TiO2 (titanium(IV) oxide) (space group P6222), (11-20) surface, 12.4 Å thick film by hybrid DFT (HSE06) => theoretical Eg^dir 4.776 eV; vs measured: bulk TiO2 (anatase, I41/amd): smallest direct gap = 3.5 eV
BaSr4 (space group R-3m), (0001) surface, 17.2 Å thick film by DFT-PBEsol => near-Fermi-level density of states (DOS, window half-width ≈ 0.2 eV) 1.636 states/eV per atom
TiSnSe4 (space group P21/m), 2D sheet, 2L by PBE+D3(BJ) => cleavage energy 0.44 J m⁻²
tetragonal moly disilicide, (1 1 0) surface, 6.8 Å thick film by DFT-PBE => near-Fermi-level density of states (DOS, window half-width ≈ 0.2 eV) 0.554 states/eV per atom
LiMnF3 (space group R-3) by PBEsol+U => max. atomic spin moment ms 4.616 μB
PbF2 (plumbous fluoride) (space group P212121), (0 0 1) surface, 16.1 Å thick film by DFT-PBE => IP 6.42 eV
WMoGeSi3 (space group Amm2) by r2SCAN+rVV10 (remark: doubtful: it includes the strain energy of another functional's geometry) => E_f -0.29 eV per atom
CdAl2 (space group Immm), (1 0 0) surface, 13.0 Å thick film by DFT (LDA) => work function Φ 4.24 eV
HfCoNiSi2 (space group C2/m) by DFT (r2SCAN) => near-Fermi-level density of states (DOS, window half-width ≈ 0.4 eV) 0.586 states/eV per atom
CuZnAsBr (space group R3m), sheet, 2 layers by DFT (LDA) => near-Fermi-level density of states (DOS, window half-width ≈ 0.2 eV) 0.251 states/eV per atom
Ge4Se3S, 2D sheet by DFT-PBE => CBM depth below vacuum 3.38 eV
In3Ga2Sb2As3 (space group Cm), neutral antisite In on the Ga sublattice (next to 1 As and 3 Sb), 30-atom cell, μi = μi(pure element) by r2SCAN+rVV10 (remark: doubtful: it includes the strain energy of another functional's geometry) => formation enthalpy -0.02 eV
KMgNiO6I (space group P312) by hybrid DFT (HSE06) => total magnetic moment per atom 0.20 μB/atom
AlNbO4 (aluminum orthoniobate) (space group Cmmm), F incorporated on the O sublattice (next to 1 Al and 2 Nb), sublattice concentration 1/16 by DFT-PBE => total magnetization of the cell 1 μB, max. atomic spin moment ms 0.411 μB
HfTiSi4 (space group F222), (1 1 0) surface, 8.5 Å thick film by DFT-PBEsol => near-Fermi-level density of states (DOS, window half-width ≈ 0.2 eV) 0.596 states/eV per atom
2H-barium cobaltate (space group P63/mmc) by DFT-PBEsol => unit-cell edge length a 5.626 Å, unit-cell edge length c 4.703 Å; vs measured: a = 5.652, c = 4.763 Å (2H-BaNiO3 type)
Cd3SSe2 (space group Cm) by DFT-PBEsol => mean bond length at the S site for 4-fold coordination 2.545 Å
trigonal dititanium carbide (space group R-3m), (11-20) surface, 6.2 Å thick film by DFT-PBE => work function Φ 3.14 eV
Mg3SSe2 (space group P-3m1), (10-10) surface, 9.8 Å film by DFT (LDA) => theoretical band gap Eg 0.43 eV
4H-stannic sulfide, 2D sheet, 1L nanosheet by PBE+D3(BJ) => IP 6.75 eV; vs measured: SnS2 (P-3m1): ionisation energy = 6.44 eV (single crystal, 300 K, slight surface contamination, possible band bending, XPS)
NaLuS2 (sodium lutetium sulfide) (space group R-3m), (11-20) surface, 3.8 Å thick film by PBE+D3 => CBM depth below vacuum 2.40 eV
RuPt (space group P-6m2), (11-20) surface, 5.5 Å film by DFT-PBEsol => surface energy γ 2.76 J m⁻²
W3Mo2Si10 (space group C2/m), neutral Mo vacancy, 30-atom cell, μi = μi(pure element) by SCAN (remark: doubtful: it includes the strain energy of another functional's geometry) => formation enthalpy 3.87 eV
SnSi3C2Ge2 (space group P3m1), neutral Ge vacancy (site 1 of 2), 32-atom cell, μi = μi(pure element) by PW91 (remark: doubtful: it includes the strain energy of another functional's geometry) => formation enthalpy 0.38 eV
rock-salt potassium fluoride, (0 0 1) surface, 16.3 Å thick film by DFT-PBE => mean nearest-neighbour distance 2.691 Å, geometric slab thickness excluding atomic radii 13.54 Å, minimum distance between any two atoms 2.678 Å
scheelite-type yttrium vanadate by PET-OMat-S (machine-learned potential) => volume 12.2 Å3/atom; vs measured: YVO4 (I41/amd): volume = 13.28 Å³/atom (diffraction)
Cu (copper) (space group Fm-3m), (0 0 1) surface, 10.7 Å thick film by revPBE => work function Φ 4.39 eV; vs measured: work function = 4.6 eV (single crystal, (001) face)
Nb5VSn2 (space group P-4m2) by DFT (LDA) (remark: doubtful) => near-Fermi-level density of states (DOS, window half-width ≈ 0.4 eV) 1.135 states/eV per atom
GaAl3N4 (space group P-42m), neutral antisite Ga on the Al sublattice (site 1 of 2), -3% biaxial strain in the (001) plane, 32-atom supercell by DFT-PBEsol => avg. 1NN radial relaxation around the defect (+ outward, − inward) 0.047 Å, maximum host-atom displacement 0.048 Å
NbWSi4 (space group C2/m), (100) surface, 8.0 Å film by DFT-PBE => work function Φ 4.27 eV
CdI2-type stannic selenide, 2D sheet, 5L by PBE+D3(BJ) => mean nearest-neighbour distance 2.731 Å, out-of-plane distance between the outermost atoms 27.29 Å, average layer-to-layer distance 6.024 Å
wurtzite-derived magnesium germanium nitride, (0 1 0) surface, 16.6 Å thick film by DFT-PBE => surface energy γ 1.62 J m⁻²